r2SCAN gives monoclinic HfIn5N6 (C2/m) a density of states within about 0.4 eV of the Fermi energy of 0.184 states/eV per atom.
LDA gives CTe2 (Pa-3) (at 2 GPa) (remark: doubtful: it includes the strain energy of another functional's geometry) a ΔH relative to P42/mnm of -14.25 meV atom⁻¹.
vdW-DF3-opt1 gives trigonal Sn3Ta2Te10 (P-3m1) a density of states within about 0.4 eV of the Fermi energy of 0.584 states/eV per atom.
r2SCAN predicts that trigonal IrLi2AgH6 (P-3m1) has a formation energy of -0.32 eV per atom.
r2SCAN gives rutile MgF2 (P4_2/mnm) (biaxially strained by -3% in the (001) plane) (remark: without LO-TO splitting) a maximum zone-center phonon frequency (no LO-TO splitting) of 571 cm^-1. Experiment gives unstrained MgF2 (rutile, P42/mnm) a highest zone-centre phonon of 511.2 cm⁻¹ (single crystal, 300 K, Raman spectroscopy).
HSE06+D3 predicts that triclinic C10H6Cl2N4 (P-1) has a ρ_calc of 1.608 g/cm^3, an average nearest-neighbour interatomic distance of 1.221 Å, a lattice parameter along the a axis of 5.277 Å, a b-axis length of 9.198 Å, a lattice parameter c of 11.61 Å and an average distance from the Cl site to the atoms in its nearest-neighbour shell of 1.704 Å.
r2SCAN gives rhombohedral BiHfMg2O6 (R3) (biaxially strained by -2.4% in the (0001) plane) a lattice parameter along the a axis of 5.235 Å, a lattice parameter c of 14.65 Å, a ρ_calc of 7.625 g/cm^3, an average nearest-neighbour interatomic distance of 2.031 Å, a shortest Bi–X distance (X in the first shell) of 2.175 Å and a first-shell Bi bond distance (max.) of 2.312 Å.
r²SCAN+SOC predicts that hexagonal CuNb6AsP (P-6) (biaxially strained by -1.2% in the (0001) plane) has a volume of 16.3 A^3/atom.
MACE-MPA-0 (machine-learned potential) predicts that hexagonal GaCuMn4C2 (P-6m2) (remark: without LO-TO splitting) has a maximum zone-center phonon frequency (no LO-TO splitting) of 524 cm^-1.
r2SCAN predicts that tetragonal Co4W2Nb (I4mm) has a volume of 13.4 A^3/atom.
LDA gives an ultrathin sheet of MoTaS2Se2 (remark: doubtful) a WF of 6.09 eV.
r2SCAN gives rhombohedral CrMg3O6 (R3) a K0 of 135 GPa.
r2SCAN gives cubic ZnV3 (Pm-3m) (keeping the V3Ag lattice) a density of states within about 0.2 eV of the Fermi energy of 0.808 states/eV per atom, a Fermi-surface average of vF of 3.169 10⁵ m/s, an electron spin polarization in an energy window around EF of -7.56 % and a max. atomic spin moment ms of 0.540 μ_B.
PET-OMat-S (machine-learned potential) gives monoclinic CaSrBa2Li4P4 (C2/m) (under uniaxial strain of +1.5% in the [100] direction) a volume of 23.3 A^3/atom.
HSE06 gives B11 TiAu (P4/nmm) (-2% biaxial strain in the (001) plane) a theoretical band-gap energy of 0.00 eV.
r2SCAN predicts that Ni2PtAl3 (P3m1) has a density of states within about 0.2 eV of the Fermi energy of 0.462 states/eV per atom.
HSE06 gives monoclinic PbSnCaSrTe4 (P2/m) (under uniaxial strain of +1% in the [010] direction) an electron band mass of 0.21 m₀.
HSE06 gives monoclinic VTiMnO4 (Cm) (biaxially strained by +1.6% in the (010) plane) a net magnetization of 0.41 μB/atom.
SevenNet-0 (machine-learned potential) gives C15 NbCr2 (Fd-3m) (+1% uniaxial strain along [110]) a strain-induced change in total energy of 0.288 meV atom⁻¹ and a uniaxial stress σ (positive in tension) of 0.684 GPa.
LDA gives orthorhombic NbS3 (Cmcm) a density of states within about 0.2 eV of the Fermi energy of 0.263 states/eV per atom.
HSE06 gives orthorhombic Ga4GeO4 (Cmc2_1) a volume of 17.0 A^3/atom.
r²SCAN+rVV10 predicts that cubic PbW3 (Pm-3n) (biaxially strained by +1.5% in the (111) plane) has a volume of 17.2 A^3/atom.
HSE06+D3(BJ) gives triclinic C10H6N2O4 (P-1) (1.5 GPa) a theoretical direct band gap of 2.943 eV.
HSE06 gives rhombohedral Hf2LaNaO6 (R3) (remark: doubtful: it includes the strain energy of another functional's geometry) a formation energy of -3.44 eV per atom.
HSE06 predicts that orthorhombic K4Au2PBi (Amm2) (under uniaxial strain of +2% in the [100] direction) has a volume of 33.1 A^3/atom.
SevenNet-0 (machine-learned potential) gives tetragonal UCs2Se4 (I4/mmm) a lowest ω_opt(Γ) (< 0 if imaginary) of 30.63 cm^-1.
WC gives orthorhombic Ti2MoC (Cmcm) (remark: doubtful: it includes the strain energy of another functional's geometry) a formation energy of -0.36 eV per atom.
MS0 gives cubic SnZnLi2 (F-43m) a formation energy of -0.37 eV per atom.
r2SCAN predicts that tetragonal Pb2STe (I-42d) (remark: doubtful) has a reciprocal of the direction-averaged inverse hole effective mass of 0.600 m₀.
PBEsol predicts that tetragonal NiPd2Co2 (I4mm) has a volume of 12.2 A^3/atom.
LDA+SOC predicts that Ga5AlP2As4 (Pmm2) has a reciprocal of the direction-averaged inverse hole effective mass of 0.139 m₀.
r2SCAN gives rhombohedral In4NaI5 (R-3m) (biaxially strained by +2.4% in the (0001) plane) a theoretical band-gap energy of 1.73 eV.